Calculated properties

* zinc indium selenide (space group Fmm2): PBE+D3(BJ) volume 27 Å3/atom [measured: ZnIn2Se4 (I-4): volume 26.60 Å³/atom (diffraction)]
* cubic ruthenium tetroxide: r2SCAN+rVV10 computed bandgap energy 2.6 eV
* ferroelectric lithium niobate: r2SCAN meta-GGA computed bandgap energy 4.0 eV [measured: band gap 4.0 eV (approximate)]
* MgY (space group P-6m2): MEAM (force field) shear modulus (VRH average) 20.87 GPa, isotropic Young's modulus in the Voigt–Reuss–Hill (VRH) scheme 53.06 GPa, ΔE relative to the CsCl-type structure 152.0 meV/atom, Poisson's ratio νH in the Hill approximation 0.271, polycrystalline longitudinal elastic wave velocity vl 4.489 km s⁻¹, polycrystalline transverse sound velocity 2.514 km s⁻¹ [measured: MgY (Pm-3m): shear modulus 26.8 GPa (Voigt average from measured stiffnesses)]